[DFT (r2SCAN)] potassium tetrachloroferrate(III) in No. 14, (001) slab, d_slab = 9.7 Å: surface energy = 0.1 J/m^2
[DFT (PBEsol)] MoPd2 in Cmcm, (100) surface, 4.1 Å film: work function φ = 5.3 eV
[optB88-vdW] CaIrInGa2Al(001) in No. 51, d_slab = 21.3 Å (remark: doubtful: it includes the strain energy of another functional's geometry): surface energy = 1.1 J/m^2
[SCAN+rVV10] Cu2CrSe4, Bi_{Cu} center in a sheet, 1 of 8 replaced: work function φ = 5.3 eV
[DFT (PBEsol)] Heusler CeCu2In(110), d_slab = 4.7 Å: near-E_F spin polarization = 76.10 %, largest local spin magnetic moment μ_spin = 0.824 μB
[PET-OMAD-S (machine-learned potential)] Sc2Ag2C in No. 166: Hill-averaged shear modulus G_H = 33.99 GPa, Hill Young's modulus E_H = 89.72 GPa, C11 = 127.7 GPa, C12 = 55.32 GPa, C13 = 56.17 GPa, C33 = 159.3 GPa
[DFT (PBEsol)] D0c Pt3Al: electronic density of states near the Fermi level (within about 0.4 eV) = 0.514 states/eV per atom
[DFT (r2SCAN)] Al2B6N5P3 in No. 156, Se_{P} center (site 1 of 3), 8.33% Se-doped (remark: doubtful): net spin magnetisation per cell = 0.485 μB, largest local spin magnetic moment μ_spin = 0.005 μB
[DFT (r2SCAN)] Ru3CoNiAl5 in No. 99, neutral V_{Ru} center (next to 8 Al, 1 Co and 5 Ru), 40-atom supercell, referenced to the pure elements: formation energy E_f = 1.5 eV
[DFT (r2SCAN)] Sr2MnO3Cl in No. 129: mean atomic volume = 16 A^3/atom; vs observed: volume = 15.60 Å³/atom (diffraction)
[hybrid DFT (HSE06)] SrUSe2O8 in No. 2: theoretical largest E_g near the Fermi energy = 3.849 eV, theoretical electronic gap between occupied and empty levels = 3.849 eV
[hybrid DFT (HSE06)] MoZn3(111) in No. 221, d_slab = 4.4 Å: theoretical band gap = 0.0 eV
[hybrid DFT (HSE06)] silver tetracyanoborate in No. 215, Cr_{B} center, 1 of 4 replaced (remark: doubtful: it includes the strain energy of another functional's geometry): substitution energy = 3.5 eV
[HISS] AlBP2(100) in No. 31, d_slab = 15.5 Å: ionization potential (IP) = 5.8 eV
[r²SCAN+D3(BJ)] In3Al2PAs4(100) in No. 44, d_slab = 6.2 Å: ionization potential (IP) = 5.3 eV
[DFT (r2SCAN)] ScHf3Zn8 in No. 156: cell length a = 5.186 Å, cell parameter along the c axis = 8.331 Å
[DFT (r2SCAN)] BaMnCoP2(100) in No. 119, d_slab = 7.6 Å (remark: doubtful): work function φ = 3.4 eV
[BLYP] SrRuNiO6 in P312: electronic density of states near the Fermi level (within about 0.4 eV) = 0.475 states/eV per atom, near-E_F spin polarization = 38.89 %, largest local spin magnetic moment μ_spin = 1.072 μB
[SevenNet-0 (machine-learned potential)] Hf3GeCN in No. 164, Si_{Ge} center, 1 of 6 replaced: substitution energy = 0.0 eV
[hybrid DFT (HSE06)] MgPSe3, two-dimensional structure: theoretical largest E_g near the Fermi energy = 3.060 eV, theoretical electronic gap between occupied and empty levels = 3.060 eV
[DFT (r2SCAN)] InSnSb(11-20) in No. 156, d_slab = 8.6 Å: surface energy = 0.4 J/m^2
[DFT (r2SCAN)] Sc2Hf2Pd9Pt3 in I4/mmm: electronic density of states near the Fermi level (within about 0.4 eV) = 0.460 states/eV per atom, ΔH_mix relative to ScHfPt6 (P4/mmm) and ScHfPd6 (P4/mmm) = -10.06 meV atom⁻¹
[hybrid DFT (HSE06)] TiTa6W5(001) in No. 71, d_slab = 20.5 Å: work function φ = 5.0 eV
[DFT-LDA] NaPbIrH6 in No. 216, Pt_{Ir} center, 1 of 4 replaced: theoretical largest E_g near the Fermi energy = 1.569 eV, theoretical electronic gap between occupied and empty levels = 0.000 eV